We ran LDA on AlBrCuI3 in No. 8 (under an applied pressure of 1 GPa) and found that its cell volume per atom is 27.3 Å³/atom.
When GaIn6Sb7 in No. 160 is calculated with PBEsol, the cell volume per atom is 33.8 Å³/atom.
We ran PBEsol on C3Si7 in No. 44 (under an applied pressure of 16 GPa) and found that its cell volume per atom is 11.7 Å³/atom.
In experiments on unstrained AlSb (F-43m), the volume is 28.86 Å³/atom (diffraction). When AlSb (aluminium antimonide) in No. 59 (biaxially strained by +1.6% in the (100) plane) is calculated with SevenNet-0 (machine-learned potential) (remark: doubtful), the cell volume per atom is 24.1 Å³/atom.
When Nb2NiO8Sn in No. 12 (biaxially strained by -1% in the (001) plane) is calculated with PET-OMat-S (machine-learned potential), the cell volume per atom is 14.0 Å³/atom.
We ran PET-MAD-S 1.6 (machine-learned potential) on C2MoV in No. 51 (biaxially strained by +1.5% in the (010) plane) and found that its cell volume per atom is 10.1 Å³/atom.
When SnGeO2 in Cm is calculated with LDA, the cell volume per atom is 15.3 Å³/atom.
When ordered Zr0.25Ti0.75O2 in No. 156 is calculated with rigid-ion Morse (force field), the cell volume per atom is 25.6 Å³/atom.
When ordered Si0.5Ge0.5 in No. 51 is calculated with LDA, the cell volume per atom is 20.6 Å³/atom.
In experiments on Ti3Ag (P4/mmm), the volume is 17.31 Å³/atom (diffraction). When Ti3Ag in Pm-3n is calculated with LAK, the cell volume per atom is 17.6 Å³/atom.
We ran rev-vdW-DF2 on Cd3In in Pm-3m and found that its cell volume per atom is 22.8 Å³/atom.
We ran PET-OMat-S (machine-learned potential) on Ag2Cu7Pd3 in No. 115 and found that its cell volume per atom is 13.7 Å³/atom.
When ordered Hf0.25Ti0.75O2 in No. 21 (under an applied pressure of 8 GPa) is calculated with PBEsol, the cell volume per atom is 11.6 Å³/atom.
We ran SevenNet-l3i5 (machine-learned potential) on Al2CMo4N in No. 164 and found that its cell volume per atom is 13.3 Å³/atom.
When ordered W0.5Mo0.5SSe in No. 6 is calculated with GFN1-xTB (tight binding), the cell volume per atom is 18.0 Å³/atom.
Experiment gives K2PtCl6 (Fm-3m) a volume of 25.78 Å³/atom (295 K, diffraction). When antifluorite dipotassium hexachloroplatinate in No. 225 is calculated with PET-MAD-S 1.6 (machine-learned potential), the cell volume per atom is 26.2 Å³/atom.
When ReS2Te2Zr in No. 187 (under an applied pressure of 0.5 GPa) is calculated with r2SCAN+D3(BJ), the cell volume per atom is 22.6 Å³/atom.
We ran PBEsol on Si4Ge3C in Pm and found that its cell volume per atom is 18.3 Å³/atom.
We ran rev-vdW-DF2 on Ag2In in No. 194 and found that its cell volume per atom is 19.1 Å³/atom.
We ran PBEsol on CsKF2 in P4/mmm and found that its cell volume per atom is 23.2 Å³/atom.
When YCu5 (P6/mmm) is measured, the volume is 14.81 Å³/atom (diffraction). When CaCu5-type YCu5 in P6/mmm is calculated with optB88-vdW, the cell volume per atom is 14.6 Å³/atom.
We ran WC on Ru2TiW in No. 123 and found that its cell volume per atom is 14.4 Å³/atom.
When PtS6Sn2 in No. 164 is calculated with PBE+D3(BJ), the cell volume per atom is 20.8 Å³/atom.
We ran PBEsol on TaSbSe5 in I4mm and found that its cell volume per atom is 44.7 Å³/atom.